Cu3NiO6 [R-3, No. 148]
functional: r²SCAN+U
net spin moment: 0.00 μB per atom

LuFe4Si2 [Pnnm, No. 58]
functional: r2SCAN
ρ_calc: 7.92 g/cm³
energy relative to competing phases: 12 meV/atom
cohesive energy per atom: 5.01 eV per atom
electronic density of states at the Fermi level N(EF): 0.49 per eV per atom

Cd3BeTe4 [I-42m, No. 121]
functional: HSE06
calculated band-gap energy: 1.99 eV

Co2Pd3Zn4 [P-3m1]
functional: r2SCAN
ΔHf: -0.31 eV per atom

Be4As2S [P42/nmc, No. 137]
functional: r²SCAN+rVV10
bulk modulus B0: 88 GPa

Mn2FeS3 [P4/nmm, No. 129], double counting: fixed, bands: pbesol, kelvin: 600
functional: PBEsol+DMFT at 600 K with a fixed double counting
minimum of the magnetic-ion character at the VBM and at the CBM (DMFT, 0 if gapless or if the gap is set by a wide band): 0.00 %
DMFT lasting moment m averaged over the Mn sites: 4.46 Bohr magnetons

TlCa3N3 (210) [P4/mmm, No. 123]
functional: r2SCAN
surface formation energy: 0.83 J/m2

Y2Mn3P4 [Cmc21]
functional: r²SCAN+rVV10
volume: 19.9 Å3/atom

ScPd4Ga3 [R3, No. 146]
functional: revTPSS
ΔHf: -0.82 eV per atom

YScHfSe5 [Cmc21, No. 36]
functional: r²SCAN+rVV10
ΔHf: -1.83 eV per atom

ordered Rb0.875Li0.125Ge0.75Si0.25 [Pa-3, No. 205]
functional: HSE06
calculated Eg (direct): 1.95 eV

Ag4RuO5 [P-1, No. 2]
functional: r2SCAN
ρ_calc: 6.75 g/cm³
energy relative to competing phases: 50 meV/atom
cohesive energy per atom: 3.62 eV per atom

Ni3Pt [P63/mmc]
functional: r2SCAN
ρ_calc: 12.90 g/cm³
energy relative to competing phases: 33 meV/atom
cohesive energy per atom: 4.97 eV per atom
electronic density of states at the Fermi level N(EF): 0.91 per eV per atom

CuSiO [P-1, No. 2]
functional: r2SCAN
ρ_calc: 4.38 g/cm³
energy relative to competing phases: 92 meV/atom
cohesive energy per atom: 5.25 eV per atom
electronic density of states at the Fermi level N(EF): 0.09 per eV per atom

Li3MnNb3O7 [P3m1, No. 156]
functional: r²SCAN+U
net magnetization μ₀M with unconstrained spin directions: 0.00 T
net magnetisation per magnetic atom with non-collinear spins allowed: 0.00 Bohr magnetons

LaRhAuZn [Pmma, No. 51]
functional: r²SCAN+rVV10
ΔHf: -0.67 eV per atom

half-Heusler MgCuSb
functional: r2SCAN
volume: 19.7 Å3/atom
expt.: volume = 19.55 Å³/atom (diffraction)

YMgCu4 (10-13) [P63mc, No. 186]
functional: r2SCAN
surface formation energy: 1.46 J/m2

AgAl4GeSb3 [P-43m, No. 215]
functional: r²SCAN+D4
bulk modulus B0: 62 GPa

AuSiAs [R3m, No. 160]
functional: r²SCAN+rVV10
volume: 22.3 Å3/atom

FeTaO4 [I41md, No. 109]
functional: r²SCAN+U
net spin moment: 0.00 μB per atom

Co2BPSe6 [P21/c, No. 14]
functional: r²SCAN+rVV10
net spin moment: 0.00 μB per atom

TaOsIr [Cmmm]
functional: r2SCAN
ρ_calc: 20.47 g/cm³
energy relative to competing phases: -20 meV/atom
cohesive energy per atom: 8.26 eV per atom
electronic density of states at the Fermi level N(EF): 0.45 per eV per atom

Co3Bi [P4/nmm, No. 129]
functional: r²SCAN+rVV10
remark: the magnetic order is undecided
maximum on-site magnetic moment: 1.87 Bohr magnetons
magnetization: 0.93 T
Fermi-level spin polarization magnitude: 35 %
energy of the lowest non-ferromagnetic order relative to the ferromagnetic state: 1 meV per magnetic atom